| crystal | space group | functional | remark | enthalpy of formation [eV atom⁻¹] | measured |
|---|---|---|---|---|---|
| PbSi4C3Ge2 | I-4m2, no. 119 | MACE-MPA-0 (machine-learned potential) | doubtful: it relaxed to a cell whose proportions differ from the given one's by over 8% | 0.42 | - |
| BiRuO3 | R3m | PBE | - | -0.84 | - |
| NbWFe2Ga4Ge4 | I-42m | MACE-MPA-0 (machine-learned potential) | not the ground state | -0.06 | - |
| wurtzite BP | P63mc | PBE | - | -0.45 | BP (F-43m): formation enthalpy -115 kJ/mol, or -0.598 eV per atom (give or take 0.024, from β-rhombohedral boron and white phosphorus, at 298 K, by fluorine combustion calorimetry) |
| titanium monocarbide | P63mc, no. 186 | LAK | doubtful: it includes the strain energy of another functional's geometry | -0.54 | TiC (face-centred cubic, Fm-3m): formation enthalpy -183.8 kJ/mol (298 K) |
| VMoN2 | P-3m1, no. 164 | PBEsol | - | -0.98 | - |
| Cs2RbMn2F7 | I4/mmm | PBE+U | - | -3.01 | - |
| NiWO3F2 | Cmcm | PBE+U | - | -2.20 | - |